Calculated properties

Ba1 O6 Sr1 Ta1 Y1 (#82) by DFT (PBEsol) => mean atomic volume 14.3 Å^3/atom
chalcopyrite copper gallium telluride (#122) by r2SCAN meta-GGA => lattice parameter a 6.032 angstrom, lattice constant c 12.02 angstrom, calculated density 5.901 g cm⁻³, mean nearest-neighbor separation 2.590 angstrom; vs experimental value: a = 6.013, c = 11.92 Å (chalcopyrite), density 5.99 g/cm³ (chalcopyrite)
Cd1 Cl3 Na1 (#148), fixed NaCdBr3 cell by DD-PBE0 => theoretical VBM–CBM gap 6.34 eV
lanthanum tantalate (#88), pressure: 20 GPa by MACE-MPA-0 (machine-learned potential) => mean atomic volume 12.5 Å^3/atom; vs experimental value: LaTaO4 (Cmc21) at ambient pressure: volume 13.72 Å³/atom (diffraction)
Nb4W2CoCu (R-3m) by r2SCAN meta-GGA => calculated density 11.17 g cm⁻³, mean nearest-neighbor separation 2.731 angstrom, lattice parameter a 4.490 angstrom, lattice constant c 22.02 angstrom, average nearest-neighbor distance at the 8-coordinate Co site 2.735 angstrom
Co8 Mo1 Nb2 Ta1 (#156) by MACE-MPA-0 (machine-learned potential) => lowest Γ-point phonon frequency excluding acoustic modes (imaginary reported as negative) 75.55 cm-1
cerium(III) oxide (#164), (11-20) biaxial strain, ε = -1.5% by DFT (PBEsol) => net spin moment 0.40 μ_B/atom
H6 N4 Ni1 O4 (#12), pressure: 4 GPa by rev-vdW-DF2 => mean atomic volume 7.8 Å^3/atom
Co1 Ga1 S7 Y3 (#173) by DFT (PBEsol) => ΔEf -1.55 eV/atom
TiFe4Ir (F-43m), +1.2% uniaxial strain along [001] by r2SCAN meta-GGA (remark: doubtful) => theoretical VBM–CBM gap 0.00 eV
brownmillerite Sr2In2O5 (#46), (100) biaxial strain, ε = +1.6% by SevenNet-l3i5 (machine-learned potential) => strain energy per atom 3.723 meV per atom, mean in-plane stress (negative in compression) 2.284 GPa
Ga4 Mn1 Ru3 (#123) by DFT (PBEsol) => mean atomic volume 13.3 Å^3/atom
Ca1 Ge1 O7 Si1 Ti1 (#1) by DD-PBE0 => theoretical VBM–CBM gap 5.70 eV
C1 La1 Ru2 Si2 Y1 (#8) by PET-OMat-S (machine-learned potential) => Hill-averaged shear modulus GH 60.79 GPa, polycrystalline Young's modulus (Hill) 153.7 GPa, Voigt-Reuss-Hill Poisson ratio ν_VRH 0.264, polycrystalline longitudinal sound velocity 5.355 km s⁻¹, transverse acoustic velocity vT in polycrystalline form 3.032 km s⁻¹, Debye temperature ΘD from the average sound velocity 384.0 K
rutile tin dioxide (#136), (100) biaxial strain, ε = -1.5% by rigid-ion Morse (force field) => mean atomic volume 11.8 Å^3/atom; vs experimental value: unstrained SnO2 (P42/mnm): volume 11.91 Å³/atom (diffraction)
AlB2-type niobium diboride (#191), sheared by +4.5% between the [1-100] and [11-20] axes by PBEsol+DMFT => largest screened d-shell local moment in the paramagnetic phase 0.053 Bohr magnetons, largest instantaneous d-electron local moment 1.678 Bohr magnetons, quasiparticle mass enhancement 1.062
Cr1 Mn8 (#139), fixed V8Cr cell by DFT (PBEsol) (remark: doubtful) => net spin moment 0.17 μ_B/atom
Ga2 S1 Se2 (#9) by HSE06 hybrid DFT => electron band mass 0.20 m₀
Bi1 In1 S3 Sb2 Te3 (#6) by r2SCAN+D3(BJ) => calculated density 6.033 g cm⁻³, mean nearest-neighbor separation 2.756 angstrom, lattice parameter a 7.007 angstrom, b 4.085 angstrom, lattice constant c 10.39 angstrom, interaxial angle β in the conventional cell 104.5 °
Al1 Co2 Zr1 (#123), ordering with P4/mmm symmetry, 33% of pairs unlike by MS0 => near-Fermi-level density of states (DOS, window half-width ≈ 0.4 eV) 0.793 states/eV per atom
Al8 Co4 Ir1 Ni2 Pt1 (#42) by MACE-MPA-0 (machine-learned potential) => mean atomic volume 12.4 Å^3/atom
C2HCl5 (#62), pressure: 2 GPa by DFT-LDA => hole effective mass (harmonic mean over directions) 2.817 m₀
LaTlSeTe (P-6m2) by PET-OMat-S (machine-learned potential) => Hill-averaged shear modulus GH 14.96 GPa, polycrystalline Young's modulus (Hill) 38.59 GPa, elastic constant C11 51.67 GPa, elastic constant C12 20.57 GPa, elastic constant C13 20.66 GPa, elastic constant C33 48.40 GPa
La1 P1 Ru2 Si1 (#107) by PET-OMat-S (machine-learned potential) => ΔEf -0.98 eV/atom
C10H4Cl2N2S (#2), pressure: 6 GPa by r2SCAN+D3(BJ) (remark: doubtful) => electron band mass 1.22 m₀
Ac1 Ba2 I2 La1 O4 (#8) by r2SCAN meta-GGA => ΔEf -3.15 eV/atom
V2Al (Cmcm) by DFT (PBEsol) => lowest Γ-point phonon frequency excluding acoustic modes (imaginary reported as negative) 159.8 cm-1
Cr3 Cs1 K2 Te6 (#12), magnetic ordering: ferromagnetic by DFT (PBEsol) => ΔEf -0.49 eV/atom
ordered IrSnSe0.5S0.5 (#7), (010) biaxial strain, ε = -2.4% by DFT-LDA => theoretical VBM–CBM gap 0.61 eV
C5 Ti2 W1 Zr2 (#166), pressure: 12 GPa by r2SCAN+D3(BJ)-ATM+SOC => near-Fermi-level density of states (DOS, window half-width ≈ 0.4 eV) 0.224 states/eV per atom
K2ZnCoH6 (P-3m1) by N12-SX => theoretical VBM–CBM gap 0.00 eV
Co2 Fe1 Rh1 (#123) by r2SCAN meta-GGA => elastic constant C12 189.3 GPa, elastic constant C13 167.8 GPa, elastic constant C33 240.7 GPa, elastic constant C44 116.1 GPa, maximum atom-resolved spin moment 3.119 Bohr magnetons, Voigt-Reuss-Hill Poisson ratio ν_VRH 0.339